Simulation summary

crystal; symmetry; system; method; remark; result; experiment
CO2; Pbcn; at 4.5 GPa; HSE06+D3; -; volume 11.8 Å³ per atom; CO2 (Pa-3) at ambient pressure: volume 14.82 Å³/atom (150 K, diffraction)
Y2NiZnO6; C2/m; -; PET-OMat-S (machine-learned potential); without LO-TO splitting; maximum zone-center phonon frequency (no LO-TO splitting) 631 cm-1; -